DFT results

formula & space group & method & result & expt. \\
\hline
KGaSiO$_{4}$ & P6$_{3}$, hexagonal & r2SCAN & ρ 3.209 g cm⁻³; average nearest-neighbour interatomic distance 1.839 Å; unit-cell edge length a 5.185 Å; length of lattice vector c 8.931 Å; average nearest-neighbor distance at the 4-coordinate Ga site 1.827 Å & - \\
L12 Ag$_{3}$In & - & PBE & ρ 9.582 g cm⁻³; average nearest-neighbour interatomic distance 2.995 Å; unit-cell edge length a 4.235 Å; shortest Ag–X distance (X any atom) 2.995 Å & a = 4.144 Å (diffraction) \\
Sb$_{2}$Si$_{3}$O$_{9}$ & P6$_{3}$/m, hexagonal & PBE+D3(BJ) & ρ 4.109 g cm⁻³; average nearest-neighbour interatomic distance 1.686 Å; unit-cell edge length a 6.887 Å; length of lattice vector c 9.283 Å; average nearest-neighbor distance at the 3-coordinate Sb site 2.023 Å & - \\
PbCdO$_{2}$ & P4/mmm, tetragonal & PBEsol & ρ 9.624 g cm⁻³; average nearest-neighbour interatomic distance 2.471 Å; unit-cell edge length a 3.503 Å; length of lattice vector c 4.943 Å; average nearest-neighbor distance at the 6-coordinate Pb site 2.475 Å & - \\
NdNiAuSi$_{3}$ & P$\bar{6}$m2, hexagonal & PBE & ρ 7.907 g cm⁻³; average nearest-neighbour interatomic distance 2.600 Å; unit-cell edge length a 5.420 Å; length of lattice vector c 3.997 Å; average nearest-neighbor distance at the 6-coordinate Ni site 2.464 Å & - \\
ordered Ga$_{0.5}$Sc$_{0.5}$N & Cm, monoclinic & PBE & ρ 4.520 g cm⁻³; average nearest-neighbour interatomic distance 2.009 Å; unit-cell edge length a 12.02 Å; b-axis length 3.382 Å; length of lattice vector c 7.895 Å; angle between the a and c axes of the conventional cell 101.6 ° & - \\
rhombohedral lanthanum ferrite & R$\bar{3}$c, rhombohedral & PBEsol & ρ 6.833 g cm⁻³; average nearest-neighbour interatomic distance 2.065 Å; unit-cell edge length a 5.551 Å; length of lattice vector c 13.27 Å; average nearest-neighbor distance at the 6-coordinate Fe site 1.987 Å & LaFeO3 (orthorhombic, Pnma): density 6.63 g/cm³ \\
LaNdB$_{4}$C$_{4}$ & P4/m, tetragonal & PBEsol & ρ 5.637 g cm⁻³; average nearest-neighbour interatomic distance 1.778 Å; unit-cell edge length a 5.371 Å; length of lattice vector c 3.824 Å; average nearest-neighbor distance at the 16-coordinate Nd site 2.796 Å & - \\
PdPt$_{3}$Ge$_{4}$ & Pm, monoclinic & PBEsol & ρ 12.67 g cm⁻³; average nearest-neighbour interatomic distance 2.486 Å; unit-cell edge length a 5.734 Å; b-axis length 3.684 Å; length of lattice vector c 6.094 Å; angle between the a and c axes of the conventional cell 90.07 ° & - \\
NbSi$_{3}$C$_{3}$Sn & P3m1, trigonal & rev-vdW-DF2 & ρ 5.135 g cm⁻³; average nearest-neighbour interatomic distance 2.027 Å; unit-cell edge length a 3.091 Å; length of lattice vector c 12.97 Å; mean first-shell distance at the Nb site 2.688 Å & - \\
GdGaAl$_{2}$O$_{6}$ & Cm, monoclinic & PBEsol & ρ 5.403 g cm⁻³; average nearest-neighbour interatomic distance 1.843 Å; unit-cell edge length a 12.53 Å; b-axis length 3.175 Å; length of lattice vector c 5.923 Å; angle between the a and c axes of the conventional cell 100.4 ° & - \\
half-Heusler titanium cobalt antimonide & - & PBEsol & ρ 7.714 g cm⁻³; average nearest-neighbour interatomic distance 2.519 Å; unit-cell edge length a 5.817 Å; average nearest-neighbor distance at the 8-coordinate Co site 2.519 Å & a = 5.872 Å (MgAgAs type (half-Heusler)) \\
HfC (hafnium carbide) & P6$_{3}$/mmc, hexagonal & PBE & ρ 10.64 g cm⁻³; average nearest-neighbour interatomic distance 2.222 Å; unit-cell edge length a 3.849 Å; length of lattice vector c 4.634 Å; average nearest-neighbor distance at the 4-coordinate Hf site 2.246 Å & HfC (cubic, Fm-3m): density 12.7 g/cm³ \\
Sb (antimony) & P6$_{3}$/mmc, hexagonal & PBE+D3(BJ) & ρ 7.827 g cm⁻³; average nearest-neighbour interatomic distance 3.254 Å; unit-cell edge length a 3.387 Å; length of lattice vector c 5.201 Å; shortest Sb–X distance (X any atom) 3.254 Å & a = 3.33, c = 5.23 Å (diffraction); Sb (grey, R-3m): density 6.69 g/cm³ \\
SnSb (tin antimonide) & P6$_{3}$/mmc, hexagonal & PBE & ρ 6.642 g cm⁻³; average nearest-neighbour interatomic distance 3.113 Å; unit-cell edge length a 4.295 Å; length of lattice vector c 7.527 Å; shortest Sn–X distance (X any atom) 3.113 Å & SnSb (phase not stated): density 6.94 g/cm³ \\
ordered PbZnS$_{0.75}$Te$_{1.25}$ & P3m1, trigonal & PBEsol & ρ 6.112 g cm⁻³; average nearest-neighbour interatomic distance 2.659 Å; unit-cell edge length a 4.138 Å; length of lattice vector c 33.43 Å; average nearest-neighbor distance at the 4-coordinate Pb site 3.046 Å & - \\